First-principles data

cubic Mg₃Sn (space group Pm-3m, #221) by PBE -> atomic volume 23 Å³ per atom
monoclinic TiGe₃O₈ (space group C2/m, #12) by rigid-ion Morse (force field) -> atomic volume 10 Å³ per atom
trigonal CsRbZrF₆ (space group P3m1, #156) by PBEsol -> atomic volume 18 Å³ per atom
rhombohedral ScGaZnO₄ (space group R3m, #160), -4.5% uniaxial strain parallel to [11-20] by PBE -> atomic volume 12 Å³ per atom
tetragonal Ni₃Ag₃Sn₂ (space group P4mm, #99) by MACE-MPA-0 (machine-learned potential) -> atomic volume 16 Å³ per atom
monoclinic CoNiO₂ (space group P2/m, #10), under biaxial strain of -1% in the (010) plane by rigid-ion Morse (force field) -> atomic volume 9 Å³ per atom
Li2GaAlO4 (space group C2/m) by PBEsol -> atomic volume 8 Å³ per atom
delta-AuSn (space group P6₃/mmc, #194), under biaxial strain of -4.5% in the (11-20) plane by PBEsol -> atomic volume 22 Å³ per atom; vs observed: unstrained AuSn (P63/mmc): volume 22.35 Å³/atom (diffraction)
Li2BaTa2O7 (space group I4/mmm), +1.5% uniaxial strain along [110] by PBEsol -> atomic volume 12 Å³ per atom
Ruddlesden–Popper Sr3V2O7 (space group I4/mmm), +2% uniaxial strain along [001] by PET-OMAD-S (machine-learned potential) -> atomic volume 12 Å³ per atom
rhombohedral Sn₄GeS₃Te₂ (space group R3m, #160) by r2SCAN -> atomic volume 27 Å³ per atom
β-Si3N4 (space group P63/m), at 6 GPa by PBEsol -> atomic volume 10 Å³ per atom; vs observed: Si3N4 (P63/m) at ambient pressure: volume 10.39 Å³/atom (200 K, diffraction)
SrCaH4 (space group Pmn21) by PBE+D3(BJ) -> atomic volume 13 Å³ per atom
orthorhombic NbW₅IrPt (space group Pmm2, #25) by PBE -> atomic volume 16 Å³ per atom
orthorhombic CdHgSe₂ (space group Pmn2₁, #31) by r2SCAN -> atomic volume 29 Å³ per atom
tetragonal CdHgSTe (space group P4/mmm, #123), 4.5 GPa by SevenNet-0 (machine-learned potential) -> atomic volume 24 Å³ per atom
cubic IrCoNiAl (space group F-43m, #216) by PBE -> atomic volume 13 Å³ per atom
tetragonal Zr₂N₂O (space group I4/mmm, #139) by PBE -> atomic volume 18 Å³ per atom
orthorhombic RuW₂NbO₈ (space group Cmmm, #65), 3 GPa by PBE -> atomic volume 11 Å³ per atom
OII-HfO₂, under biaxial strain of +1% in the (010) plane by MACE-MPA-0+D3(BJ) (machine-learned potential) -> atomic volume 10 Å³ per atom; vs observed: unstrained HfO2 (P21/c): volume 11.53 Å³/atom (diffraction)
tetragonal LuPtCd₂ (space group P4/mmm, #123) by PBEsol -> atomic volume 20 Å³ per atom
orthorhombic CsAsI₄ (space group Cmmm, #65) by PET-MAD-S 1.6 (machine-learned potential) -> atomic volume 50 Å³ per atom
tetragonal Ba₂BiSbO₆ (space group P4/mmm, #123) by PBE -> atomic volume 17 Å³ per atom; vs observed: Ba2BiSbO6 (R-3): volume 15.66 Å³/atom (diffraction)
orthorhombic NaV₂O₅ (space group Pmn2₁, #31) by PBE+U -> atomic volume 13 Å³ per atom; vs observed: volume 12.25 Å³/atom (diffraction)
MnTe (space group I-4m2) by LDA -> atomic volume 27 Å³ per atom; vs observed: MnTe (P63/mmc): volume 25.20 Å³/atom (diffraction)
tetragonal PtCu₃Al₄ (space group P4/mmm, #123), under biaxial strain of +3% in the (001) plane by EAM (force field) -> atomic volume 15 Å³ per atom
rhombohedral Sc₂HgSe₂Te₂ (space group R3m, #160) by LDA -> atomic volume 29 Å³ per atom
orthorhombic Li₂BiNbO₆ (space group Amm2, #38), -1.5% uniaxial strain parallel to [010] by PBEsol -> atomic volume 15 Å³ per atom
trigonal GeSi₃ (space group P3m1, #156), under biaxial strain of -1.2% in the (0001) plane by CHGNet 0.3.0 (machine-learned potential) -> atomic volume 21 Å³ per atom
B82 Ni₂In, 12 GPa by MACE-MPA-0 (machine-learned potential) -> atomic volume 13 Å³ per atom; vs observed: Ni2In (P63/mmc) at ambient pressure: volume 13.56 Å³/atom (diffraction)
Sc2YAlO6 (space group Cm) by PBEsol -> atomic volume 12 Å³ per atom
orthorhombic TaWO₄ (space group Cmmm, #65), under biaxial strain of +1% in the (001) plane by PBE -> atomic volume 12 Å³ per atom